First-principles data

According to PET-OMAD-S+D3(BJ) (machine-learned potential), C8H10ClN3O (P-1) (remark: doubtful: it relaxed to a cell whose proportions differ from the given one's by over 8%; without LO-TO splitting) has an ω_max(Γ) of 3385 cm^-1.

At the PBEsol level, In4Mn3PdY2 (P-4m2) (remark: without LO-TO splitting) shows an ω_max(Γ) of 259 cm^-1.

According to PBEsol, IrV7 (Im-3m) (remark: without LO-TO splitting) has an ω_max(Γ) of 311 cm^-1.

At the PET-MAD-S 1.6 (machine-learned potential) level, ordered Sn0.25Ge0.125Si0.625 (Amm2) (remark: without LO-TO splitting) shows an ω_max(Γ) of 449 cm^-1.

At the MACE-MPA-0 (machine-learned potential) level, Cu4Ga2HfSc (P4/mmm) (remark: without LO-TO splitting) shows an ω_max(Γ) of 207 cm^-1.

At the PET-OMat-S (machine-learned potential) level, CrO6Sb2 (P42/mnm) (remark: without LO-TO splitting) shows an ω_max(Γ) of 605 cm^-1.

According to PET-OMAD-S (machine-learned potential), Ag3PS4 (P-43m) (remark: without LO-TO splitting) has an ω_max(Γ) of 471 cm^-1.

At the PET-OMat-S (machine-learned potential) level, AsGaSiSr2 (P21/m) (remark: without LO-TO splitting) shows an ω_max(Γ) of 271 cm^-1.

According to MACE-MPA-0 (machine-learned potential), Al2LaO6Y (P4/mmm) (remark: without LO-TO splitting) has an ω_max(Γ) of 739 cm^-1.

At the rVV10 level, Nb2Sn2S7Se (P3m1) (remark: without LO-TO splitting) shows an ω_max(Γ) of 355 cm^-1.

At the HSE06 level, tetragonal CaO3Ti (I4/mcm) (+1.5% strain along [110], no Poisson relaxation) (remark: without LO-TO splitting) shows an ω_max(Γ) of 851 cm^-1.

According to PET-MAD-S 1.6 (machine-learned potential), Hg4Mg2Te7Zn (R3m) (remark: without LO-TO splitting) has an ω_max(Γ) of 273 cm^-1.

According to HSE06, KScTe2 (P63/mmc) (remark: without LO-TO splitting) has an ω_max(Γ) of 256 cm^-1.

According to LDA, Cr3Sn (Pm-3n) (remark: without LO-TO splitting) has an ω_max(Γ) of 307 cm^-1.

At the PBEsol level, Ge2Pd6Si (P-62m) (remark: without LO-TO splitting) shows an ω_max(Γ) of 366 cm^-1.

According to PET-OMat-S (machine-learned potential), MoV7 (I4/mmm) (remark: without LO-TO splitting) has an ω_max(Γ) of 274 cm^-1.

According to HSE06, Ti2AlRuN4 (P-6m2) (remark: without LO-TO splitting) has an ω_max(Γ) of 765 cm^-1.

At the PET-OMat-S (machine-learned potential) level, AuNi6Rh (P4/mmm) (remark: without LO-TO splitting) shows an ω_max(Γ) of 257 cm^-1.

At the rVV10 level, C6H5ClN2 (P-1) (remark: without LO-TO splitting) shows an ω_max(Γ) of 3156 cm^-1.

At the SevenNet-0 (machine-learned potential) level, Y8S3 (R-3m) (remark: without LO-TO splitting) shows an ω_max(Γ) of 285 cm^-1.

At the PBEsol level, Au3Cu7 (C2/m) (remark: without LO-TO splitting) shows an ω_max(Γ) of 220 cm^-1.

According to HSE06, NiScTi (Pnma) (remark: without LO-TO splitting) has an ω_max(Γ) of 291 cm^-1.

According to PET-OMat-S (machine-learned potential), BrCaPSr (R3m) (remark: without LO-TO splitting) has an ω_max(Γ) of 245 cm^-1.

At the PBEsol level, CoPdSi (P4/nmm) (remark: without LO-TO splitting) shows an ω_max(Γ) of 427 cm^-1.

According to PBEsol, BrCl2Cs3 (P-6m2) (remark: without LO-TO splitting) has an ω_max(Γ) of 144 cm^-1.

According to PBEsol, GaRhSc (Pnma) (remark: without LO-TO splitting) has an ω_max(Γ) of 264 cm^-1.

According to EAM (force field), Al5Ni3 (C2/m) (remark: without LO-TO splitting) has an ω_max(Γ) of 394 cm^-1.

At the PET-OMat-S (machine-learned potential) level, Cu2Se2Sr (C2/c) (remark: without LO-TO splitting) shows an ω_max(Γ) of 249 cm^-1.

According to rVV10, C6F4BrNO (P21) (remark: without LO-TO splitting) has an ω_max(Γ) of 1575 cm^-1.

At the PBEsol level, B1 NSc (ε_biax = +1% in the (001) plane, all other strains zero) (remark: without LO-TO splitting) shows an ω_max(Γ) of 308 cm^-1. Experiment gives NSc (Fm-3m) a highest zone-centre phonon of 340.7 cm⁻¹ (film, spectroscopic ellipsometry).

At the LDA level, Ba2MgSeO6 (Fm-3m) (remark: without LO-TO splitting) shows an ω_max(Γ) of 677 cm^-1.

According to MACE-MPA-0+D3(BJ) (machine-learned potential), BaBrO6Rh (P312) (remark: without LO-TO splitting) has an ω_max(Γ) of 564 cm^-1.